{"formula": "trigonal MoSiC2", "sg": "No. 156", "case": "(0001) in-plane biaxial strain of -0.75%", "xc": "r²SCAN", "V/N [Å^3/atom]": 11.4}
{"formula": "TiRuCoNi", "sg": "F-43m", "xc": "PET-OMat-S (machine-learned potential)", "V/N [Å^3/atom]": 12.9}
{"formula": "tetragonal V2AsPO8", "sg": "No. 82", "xc": "GGA-PBEsol", "V/N [Å^3/atom]": 17.6}
{"formula": "monoclinic CdSiO3", "sg": "No. 8", "xc": "SevenNet-0 (machine-learned potential)", "V/N [Å^3/atom]": 12.3, "measured": "CdSiO3 (P21/c): volume 12.62 Å³/atom (293 K, diffraction)"}
{"formula": "cubic Ti4C3N", "sg": "No. 221", "case": "(001) in-plane biaxial strain of -1.6%", "xc": "PET-MAD-S 1.6 (machine-learned potential)", "V/N [Å^3/atom]": 9.8}
{"formula": "trigonal ordered HfS0.6Se1.4", "sg": "No. 156", "xc": "LDA", "V/N [Å^3/atom]": 22.5}
{"formula": "orthorhombic Fe2TiO5", "sg": "No. 36", "case": "-3% uniaxial strain parallel to [100]", "xc": "GGA-PBE", "V/N [Å^3/atom]": 11.6, "measured": "unstrained Fe2TiO5 (C2/c): volume 10.43 Å³/atom (diffraction)"}
{"formula": "monoclinic Tm4FeS6Se", "sg": "No. 8", "xc": "GGA-PBE", "V/N [Å^3/atom]": 21.3}